Simulation summary

HfTiNbGe (P4mm) / GGA-PBEsol / volume 17 Å³/atom
Ba3Nb2O8 (R-3m), on the lattice of Sr3Nb2O8 / GGA-PBEsol / calculated smallest direct gap 4.801 eV
Al4ZrGeSe10 (Amm2) / r²SCAN / calculated band gap 0.1 eV
rubidium lead tribromide (No. 167) / r2SCAN+SOC / electron effective mass 0.25 m_e
In$_{3}$GaAs$_{4}$ (No. 139), -1.6% biaxial strain parallel to (001) / GGA-PBEsol / density of states within about 0.2 eV of the Fermi level 0.540 states/eV per atom / energy relative to the unstrained cell 6.484 meV/atom / mean in-plane stress, positive in tension -3.054 GPa
Cd2Hg3S2Se3 (Cm), -3.6% biaxial strain in the (100) plane / r²SCAN (remark: doubtful) / shortest distance from S to its first shell of neighbours 2.515 Å
InAl$_{5}$Sb$_{6}$ (No. 6), -1% biaxial strain parallel to (001) / GGA-PBEsol (remark: doubtful: the result may have an error that comes from the set-up or the analysis) / electron effective mass 0.16 m_e
Na$_{5}$AgAs$_{2}$S$_{8}$ (No. 6), +1.5% strain along [010], no Poisson relaxation / HSE / calculated band gap 2.8 eV
SrB$_{2}$S$_{4}$ (No. 66) / GGA-PBEsol / shear modulus (Hill average) 27.04 GPa / Young's modulus (Hill average) 68.21 GPa / energy relative to the R-3 structure -65.24 meV/atom / Poisson's ratio (Hill average) 0.261 / longitudinal speed of sound in a polycrystal 5.302 km/s
Sb$_{2}$STe$_{2}$ (No. 10) / rev-vdW-DF2 / reflectance at 589 nm 70.77 % / refractive index at 589 nm 4.126 / extinction coefficient at 589 nm 5.494 / refractive index at 193 nm 1.315 / extinction coefficient at 193 nm 1.420
ThPb (No. 221) / r²SCAN / density of states within about 0.2 eV of the Fermi level 1.668 states/eV per atom / energy relative to the P4/mmm structure 117.2 meV/atom
LuCdSn$_{2}$ (No. 129) / PET-OMAD-S (machine-learned potential) (remark: without LO-TO splitting) / highest zone-center phonon 144 cm-1
Ti$_{2}$Se$_{3}$ (No. 166), under uniaxial strain of +2% in the [11$\bar{2}$0] direction / r2SCAN+rVV10 / lattice constant c 26.91 Å / density 5.336 g/cm³ / mean distance to the nearest neighbour 2.555 Å / shortest distance from Ti to its first shell of neighbours 2.545 Å / longest distance from Ti to its first shell of neighbours 2.609 Å / mean transverse strain -0.528 %
CuInSn (F-43m), +1% uniaxial strain along [100] / PET-MAD-S 1.6 (machine-learned potential) / volume 21 Å³/atom
TlMgSbBr$_{6}$ (No. 149) / r²SCAN / calculated band gap 2.9 eV
ilmenite-type magnesium metasilicate / mBJ / median energy of the optical transitions 15.81 eV
vanadium(IV) oxide(R), under uniaxial strain of -2.4% in the [110] direction / HSE / largest spin moment on one atom 1.028 μB
monoclinic benzene (C$_{6}$H$_{6}$), -1.5% biaxial strain parallel to (001) / r2SCAN+D3(BJ)-ATM / calculated band gap 4.5 eV
RaFe$_{2}$Bi$_{2}$ (No. 139) / GGA-PBEsol / formation energy 0.0 eV/atom
TaCoCu4 (F-43m) / r²SCAN / Poisson's ratio (Hill average) 0.332 / longitudinal speed of sound in a polycrystal 5.251 km/s / transverse speed of sound in a polycrystal 2.633 km/s / elastic Debye temperature 382.3 K
Pb5BeS3Se3 (P3m1) / PET-MAD-S 1.6 (machine-learned potential) (remark: without LO-TO splitting) / highest zone-center phonon 370 cm-1
MgZnZr2P4O16 (C2/m) / SevenNet-0 (machine-learned potential) / shear modulus (Hill average) 41.65 GPa / Young's modulus (Hill average) 100.7 GPa / Poisson's ratio (Hill average) 0.209 / longitudinal speed of sound in a polycrystal 5.601 km/s / transverse speed of sound in a polycrystal 3.397 km/s / elastic Debye temperature 481.6 K
γ-MnS (P63mc), at 6 GPa / SevenNet-0 (machine-learned potential) (remark: not the ground state) / volume 14 Å³/atom [experiment: MnS (F-43m) at ambient pressure: volume = 21.95 Å³/atom (diffraction)]
Ru$_{2}$AgCu$_{5}$ (No. 156) / r²SCAN / density 10.06 g/cm³ / mean distance to the nearest neighbour 2.567 Å / lattice constant a 2.631 Å / lattice constant c 17.29 Å / mean distance from the Ag site to its 12 nearest neighbours 2.731 Å